[rVV10] C12H12Br2Cl2AuN2 in P-1, No. 2: volume per atom = 12 Å3/atom
[rev-vdW-DF2] alpha-KrF2, at 0.5 GPa: volume per atom = 18 Å3/atom
[OFR2] ZrPtAl in P-62m (remark: doubtful: it relaxed to a cell whose proportions differ from the given one's by over 8%): volume per atom = 17 Å3/atom
[r2SCAN meta-GGA] Cu1 P1 Te3 in P4_2/mnm, No. 136, -2.25% equibiaxial strain in (001): volume per atom = 27 Å3/atom
[vdW-DF-C09] CdRhH6 in R-3: volume per atom = 8 Å3/atom
[PET-OMAD-S+D3(BJ) (machine-learned potential)] C6H9N3S2 in P2_1, No. 4, +3% equibiaxial strain in (001): volume per atom = 11 Å3/atom
[DFT (PBEsol)] Ti5WRu4 in P4/mmm: volume per atom = 14 Å3/atom
[r2SCAN meta-GGA] Li1 Na1 Ra1 Se4 Sn1 in I-4, No. 82, -0.8% equibiaxial strain in (001): volume per atom = 29 Å3/atom
[SevenNet-0+D3(BJ) (machine-learned potential)] Cd1 P4 Se1 Tl4 in R3m, No. 160, +1.2% uniaxial deformation along [1-100]: volume per atom = 28 Å3/atom
[DFT (PBEsol)] O6 Sc1 V2 in C2/m, No. 12: volume per atom = 13 Å3/atom
[r2SCAN meta-GGA] Co6 Pd1 Pt5 in Immm, No. 71, +0.8% equibiaxial strain in (001): volume per atom = 13 Å3/atom
[DFT-LDA] As1 O2 in Im-3m, No. 229: volume per atom = 11 Å3/atom [lab value: As1 O2 (Pnma): volume 13.63 Å³/atom (diffraction)]
[vdW-DF] Al1 Ga3 In2 Zn2 in Immm, No. 71: volume per atom = 22 Å3/atom
[HSE06 hybrid DFT] Ge3 Ta5 Ti1 in R3, No. 146, +1.6% equibiaxial strain in (0001): volume per atom = 18 Å3/atom
[HSE06 hybrid DFT] Cd6 S1 Te5 in P3m1, No. 156: volume per atom = 34 Å3/atom
[DFT (PBEsol)] Ag3 Sn1 in P6_3/mmc, No. 194, +1.6% equibiaxial strain in (10-10): volume per atom = 18 Å3/atom [lab value: unstrained Ag3 Sn1 (Pmmn): volume 18.49 Å³/atom (diffraction)]